First-principles data

Ba2LaNbO6 (C2/m), -1% uniaxial strain along [010] / r²SCAN / volume: 16.1 Å³ per atom [experimental value: unstrained Ba2LaNbO6 (C2/m): volume 15.61 Å³/atom (300 K, diffraction)]
Cu1 Sn3 Sr2 (Cm) / r²SCAN / volume: 27.8 Å³ per atom
Al1 As2 Ga3 Sb2 (Pm) / r²SCAN / volume: 25.8 Å³ per atom
PbBr2 (P3m1) / r2SCAN+rVV10 / volume: 35.1 Å³ per atom [experimental value: PbBr2 (Pnma): volume 30.32 Å³/atom (diffraction)]
Ag1 N2 Pd1 (P63/mmc) / r²SCAN / volume: 12.6 Å³ per atom
Al1 B1 S4 Zn1 (I-4) / r²SCAN / volume: 18.7 Å³ per atom
MgAl (Pm-3m) / HSE06 / volume: 19.2 Å³ per atom
Hg1 Li2 Se1 (Fm-3m) / PBEsol / volume: 18.5 Å³ per atom
Ge3 Pb2 Si1 (Cm), at p = 2 GPa / r²SCAN / volume: 26.8 Å³ per atom
Ag1 Au1 Ca1 Ge2 (F222) / r²SCAN / volume: 20.3 Å³ per atom
C1 Ir1 N1 Pt1 Sr2 (F222) / r2SCAN+SOC / volume: 19.2 Å³ per atom
Au1 Cs1 P1 Rb1 (P21/m) / optB88-vdW / volume: 32.8 Å³ per atom
Nb1 O5 V1 (Pmn21), ε_biax = +2.4% in the (001) plane / PBEsol / volume: 13.4 Å³ per atom
Ag1 Al1 Ga4 Se8 (P-42m) / LDA / volume: 23.4 Å³ per atom
S2 Ti1 (Pbca) / GFN1-xTB (tight binding) / volume: 16.6 Å³ per atom [experimental value: S2 Ti1 (C2/m): volume 39.12 Å³/atom (diffraction)]
Pd4 Ru2 Sc3 Zr3 (I4/mmm) / HSE06 / volume: 17.8 Å³ per atom